DFT results

Compound & Space group & System & Method & Remark & Result & experimental value \\
\hline
Ni-Fe compound NiFe & P$\bar{6}$m2 & (11$\bar{2}$0) face, slab thickness = 7.4 Å & DFT (r2SCAN) & doubtful: it includes the strain energy of another functional's geometry & specific surface energy 2.2 J m⁻² & - \\
In$_2$GeSiO$_7$ & Cm & neutral point defect V$_{In}$, 33 atoms/cell & RPBE & - & calculated largest energy gap near the Fermi level 2.281 eV; calculated HOMO-LUMO energy gap ΔE$_{HL}$ 0.000 eV & - \\
Nb$_3$CP$_2$ & R32 & - & DFT-PBEsol & doubtful & electronic density of states near the Fermi level (within about 0.4 eV) 0.604 states/eV per atom & - \\
GeSiO4 & C2221 & (110) surface, 15.2 Å film & PBE0@PBE & - & calculated smallest direct gap 6.650 eV & - \\
C(110) surface & Fd$\bar{3}$m & H-terminated 8.8 Å slab & r2SCAN+rVV10 & - & IP 3.2 eV & - \\
Zn$_4$Te$_3$Se & P$\bar{4}$3m & - & MACE-MPA-0 (machine-learned potential) & - & E$_f$ -0.5 eV atom⁻¹ & - \\
Mg$_4$Sn$_2$SiGeN$_8$ & P1 & - & DFT-PBE & doubtful: it includes the strain energy of another functional's geometry & E$_f$ -0.7 eV atom⁻¹ & - \\
OsSe$_2$ (osmium selenide) & Pnnm & (010) face, slab thickness = 11.9 Å & DFT-PBEsol & - & IP 4.9 eV & - \\
In$_3$As$_2$Sb & P3m1 & - & DFT (r2SCAN) & doubtful: it includes the strain energy of another functional's geometry & E$_f$ -0.3 eV atom⁻¹ & - \\
TiHfCN(11$\bar{2}$0) surface & R3m & slab thickness = 7.8 Å & DFT-PBEsol & - & specific surface energy 3.4 J m⁻² & - \\
trigonal Te & P3221 & (0001) surface, 11.9 Å film & hybrid DFT (HSE06) & - & calculated energy gap 0.4 eV & bulk Te (trigonal, P3121): band gap 0.32 eV (quoted from earlier literature) \\
Si$_2$GeSn & Cm & - & MS2 & doubtful: it includes the strain energy of another functional's geometry & E$_f$ 0.1 eV atom⁻¹ & - \\
FeCo3 & P2/m & (001) surface, 8.1 Å film & DFT-PBEsol & - & electronic density of states near the Fermi level (within about 0.2 eV) 1.090 states/eV per atom; spin polarization near the Fermi level -66.21 %; largest local spin magnetic moment μ$_{spin}$ 2.650 μ_B & - \\
Pt$_6$Si$_3$Ge & C2/m & - & RPBE & - & electronic density of states near the Fermi level (within about 0.4 eV) 0.358 states/eV per atom & - \\
chalcopyrite CdSiAs$_2$ & I$\bar{4}$2d & point defect Ag$_{Cd}$, 1/8 substitution & DFT-PBEsol & - & substitution energy 1.0 eV & - \\
SnGeSi$_{14}$ & Cm & - & PBE+rVV10L & doubtful: the gap is so narrow that the bands may be inverted & direction-averaged hole mass m$_h$ (harmonic mean) 0.221 mₑ & - \\